Calculated properties

EAM (force field) gives NiCu in P-3m1 a volume of 11.5 Å³ per atom.
PBE+D3(BJ) gives AuScSTe in R3m, No. 160 a volume of 26.0 Å³ per atom.
GFN1-xTB (tight binding) predicts that Ga$_3$PAs$_2$ in P6$_3$mc, No. 186 (-0.8% biaxial strain parallel to (10$\bar{1}$0)) has a volume of 23.2 Å³ per atom.
PBE+D3(BJ) gives B$_4$N$_3$Sb in P$\bar{6}$m2, No. 187 a volume of 12.5 Å³ per atom.
PET-OMAD-S (machine-learned potential) gives In4TeSe2S in Fmm2 a volume of 27.0 Å³ per atom.
SevenNet-0 (machine-learned potential) predicts that MgSr2TeO6 in P4/mmm (at 2 GPa) has a volume of 13.0 Å³ per atom.
DFT-r2SCAN predicts that the hafnium niobium carbide Hf$_5$NbC$_6$ in C2/m, No. 12 (+1% biaxial strain parallel to (001)) has a volume of 12.4 Å³ per atom.
PET-OMat-S (machine-learned potential) gives RuPtGeSi in P21 a volume of 14.4 Å³ per atom.
PET-OMat-S (machine-learned potential) gives the tantalum niobium nitride TaNbN$_2$ in Imm2, No. 44 (Imm2 ordering, 58% unlike pairs) a volume of 11.0 Å³ per atom.
DFT-PBE predicts that the zinc manganese telluride ZnMn$_2$Te$_4$ in Fd$\bar{3}$m, No. 227 (+1.5% biaxial strain parallel to (111)) has a volume of 27.6 Å³ per atom.
TPSS predicts that L12 MgAg$_3$ in Pm$\bar{3}$m, No. 221 (+0.5% biaxial strain parallel to (001)) has a volume of 17.5 Å³ per atom. As measured, unstrained MgAg3 (Pm-3m) has a volume of 17.34 Å³/atom (diffraction).
DFT-PBE gives the scandium gallium carbide Sc$_3$GaC in Pm$\bar{3}$m, No. 221 a volume of 18.0 Å³ per atom.
PET-MAD-S 1.6 (machine-learned potential) predicts that Ti5SnN6 in C2/m (+4.5% biaxial strain in the (001) plane) has a volume of 10.7 Å³ per atom.
DFT-PBEsol gives Cd$_5$S$_4$Se in Cm, No. 8 (+3% biaxial strain parallel to (010)) a volume of 26.2 Å³ per atom.
DFT-PBE gives the lead molybdenum oxide PbMoO$_3$ in Pm$\bar{3}$m, No. 221 (P = 20 GPa) a volume of 11.9 Å³ per atom.
PET-OMat-S (machine-learned potential) gives K2AgSbCl6 in Fm-3m (at 2 GPa) a volume of 28.7 Å³ per atom.
DFT (LDA) gives trigonal Te in P3$_1$21, No. 152 (P = 4.5 GPa) a volume of 28.5 Å³ per atom. In experiments on Te (P3221) at ambient pressure, the volume is 33.77 Å³/atom (diffraction).
PET-OMat-S (machine-learned potential) predicts that the niobium vanadium tungsten silicide NbV$_2$WSi$_8$ in Pmmm, No. 47 (P = 2 GPa) has a volume of 13.4 Å³ per atom.
DFT-PBE predicts that Na6TaNbO16 in C2 has a volume of 13.1 Å³ per atom.
PET-MAD-S 1.6 (machine-learned potential) predicts that Ti$_3$VC$_2$N$_2$ in Cm, No. 8 (-1.2% biaxial strain parallel to (001)) has a volume of 9.4 Å³ per atom.
DFT-PBEsol predicts that Al$_3$NPSb in P3m1, No. 156 (under uniaxial strain of +1.5% in the [11$\bar{2}$0] direction) has a volume of 19.0 Å³ per atom.
DFT-PBE gives AgCu2Sn in Fm-3m a volume of 16.3 Å³ per atom.
revTPSS gives Ru4Ge3C in R3 (+1% uniaxial strain along [0001]) a volume of 13.3 Å³ per atom.
DFT-PBEsol gives ZrPCl in P-4m2 a volume of 20.8 Å³ per atom.